Simulation summary

Formula, Space group, Case, Method, Result, measured
α-FePO4, No. 152, -, HSE, site magnetic moment (max.) 3.88 μB; spontaneous magnetization 0.00 T; E(lowest non-FM order) − E(FM) -15 meV per magnetic atom, "FePO4 (Pnma): ordered moment 4.15 μB (for Fe, at 2 K, by neutron diffraction, on a powder)"
ZnSi(BO3)2, No. 148, (10-14) surface, r²SCAN, surface energy γ 0.88 J/m2, -
TiV2Tc2Co, No. 65, -, r²SCAN, crystal density 8.30 g/cm^3; energy above the convex hull of competing phases 52 meV per atom; cohesive energy 5.60 eV atom⁻¹; DOS at E_F 0.69 per eV per atom, -
LiIn2SbN4, No. 31, -, r²SCAN+rVV10, heat of formation -0.13 eV atom⁻¹, -
Lu15MgTi7VO40, No. 1, -, r²SCANh, calculated E_g 3.39 eV, -
KTaO2, P63/mmc, -, HSEsol, heat of formation -2.24 eV atom⁻¹, -
Tb2MgS4, No. 227, (310) surface, r²SCAN, surface energy γ 0.77 J/m2, -
Ge2MoO6, C2/m, -, r²SCAN+rVV10, net magnetic moment μ 0.00 μB/atom, -